* ZrReSi (#189): r2SCAN ab-plane electron-phonon resistivity at room temperature 75.62 uOhm cm, phonon-limited resistivity along the c axis at room temperature 26.57 uOhm cm, electron-phonon coupling strength λ 0.202, conduction-electron mean free path at room temperature 8.648 nm
* LaZnCu4 (#216): r2SCAN volume 15.6 Å³ per atom
* Sr2YAgSe4 (#10), pressure: 2 GPa: LDA calculated VBM–CBM gap 0.57 eV
* ordered Y3Sn0.5Ge0.5C (#225): HSE06 N(E) within ~0.2 eV of EF 0.377 states/eV per atom
* Pd2B (Pnnm): optPBE-vdW volume 13.1 Å³ per atom; vs experiment: volume = 12.47 Å³/atom (diffraction)
* TaMo2Ga (#123): PBEsol bulk resistivity at room temperature 26.8 uOhm cm
* LuMoN3 (#40): PBEsol me* 1.00 mₑ
* CuAu-ordered Ga0.5Al0.5As (#115), pressure: 8 GPa: r2SCAN (remark: doubtful: two programs disagree under PBEsol) κL along the c axis at room temperature 47.51 W/mK; vs experiment: Ga0.5Al0.5As (alloy, F-43m) at ambient pressure: thermal conductivity = 11 W/(m K) (alloy)
* CsAgMgTe2 (#119), fixed CsAgCdTe2 cell: HSEsol calculated VBM–CBM gap 2.34 eV
* Ba2CrTeO6 (#225): HSE06 volume 13.5 Å³ per atom
* ordered Hg0.5Zn0.5S (#156): Stillinger-Weber (force field) volume 22.3 Å³ per atom
* MgCuP (#189): vdW-DF3-opt1 ΔHf -0.45 eV/atom
* MgNi (#123): PBEsol volume 13.6 Å³ per atom
* CuGa3As2Se2 (P-4m2), at 4.5 GPa: HSE06 volume 21.3 Å³ per atom
* ordered HgGe0.5Si0.5As2 (#82), +2% [001] uniaxial strain: optB88-vdW calculated VBM–CBM gap 0.00 eV
* Mg2Ni3As (#166): optB88-vdW ΔHf -0.38 eV/atom